Task: estimate the HSE06 result for Cs4Bi2MnCl12 (space group R-3m).
Answer: calculated electronic band gap 3.90 eV

Task: estimate the r2SCAN result for Ce7Pt3 (space group P63mc).
Answer: calculated electronic band gap 0.00 eV

Q: What does r2SCAN give for Ag5MgPd6 (space group #65)?
A: The calculated electronic band gap is 0.00 eV.

Task: estimate the HSE06 result for DyLaRb2S4 (space group #10) (remark: 4f levels left out).
Answer: calculated electronic band gap 3.28 eV

Q: What does r2SCAN give for Al4Au2Sr (space group #62)?
A: The calculated electronic band gap is 0.00 eV.

Task: estimate the HSE06 result for Br3Cl3Ti2 (space group #6).
Answer: calculated electronic band gap 2.47 eV

Task: estimate the HSE06 result for AgCuPdF6 (space group P42nm).
Answer: calculated electronic band gap 0.15 eV

Task: estimate the r2SCAN result for Zr5Si3N (space group P63/mcm).
Answer: calculated electronic band gap 0.00 eV

Q: What does HSE06 give for O4TiV (space group #14)?
A: The calculated electronic band gap is 2.29 eV.

Q: What does r2SCAN give for SrPb3 (space group Pm-3m)?
A: The calculated electronic band gap is 0.00 eV.
Experiment gives it a band gap of 0 eV (a metal, no gap).

Q: What does r2SCAN give for Ag2BaCa2In2 (space group #166)?
A: The calculated electronic band gap is 0.00 eV.

Task: estimate the r2SCAN result for AtHO6Sr2 (space group #1).
Answer: calculated electronic band gap 1.81 eV

Q: What does HSE06 give for Bi3KLi2S6 (space group #12)?
A: The calculated electronic band gap is 1.93 eV.

Task: estimate the r2SCAN result for AgP2 (space group #12).
Answer: calculated electronic band gap 0.00 eV

Q: What does r2SCAN give for CuLaRhZn (space group #160)?
A: The calculated electronic band gap is 0.00 eV.

Task: estimate the r2SCAN result for F12K2LiRh3 (space group #166).
Answer: calculated electronic band gap 1.75 eV